Simulation summary

Calculations on kieserite-type MgH2SeO5 [C2/c] with DFT-PBE yield a mean atomic volume of 11 A^3/atom.

Calculations on Sr₃Cd₂InAl₆Sb₃ [#157] with DFT-PBEsol yield a mean atomic volume of 27 A^3/atom.

Calculations on Cu₂ZrWO₆ [#148] with PET-OMAD-S (machine-learned potential) yield a mean atomic volume of 11 A^3/atom.

With DFT-PBE, we obtain for MgZn5O6 [P-4m2] a mean atomic volume of 15 A^3/atom.

With DFT (r2SCAN), we obtain for Mg₄Sn₃SiN₈ [#156] a mean atomic volume of 13 A^3/atom.

Calculations on ScInGa₃AlN₆ [#8] with MACE-MPA-0 (machine-learned potential) yield a mean atomic volume of 13 A^3/atom.

Calculations on GaAlPSb [#160] with MACE-MPA-0 (machine-learned potential) yield a mean atomic volume of 25 A^3/atom.

Calculations on InGa4P3As2 [R3m] with MACE-MPA-0 (machine-learned potential) yield a mean atomic volume of 23 A^3/atom.

Measurements on FeB (Pnma) find a volume of 8.23 Å³/atom (300 K, diffraction). With DFT-PBE, we obtain for β-FeB a mean atomic volume of 8 A^3/atom.

With DFT-PBE, we obtain for Au2BrCl [I41md] a mean atomic volume of 30 A^3/atom.

With r²SCAN+D3(BJ), we obtain for ZrSn₂S₆ [#12] a mean atomic volume of 23 A^3/atom.

In the lab, NbC (Fm-3m) shows a volume of 11.16 Å³/atom (diffraction). With DFT-PBE, we obtain for rock-salt NbC [#225] a mean atomic volume of 11 A^3/atom.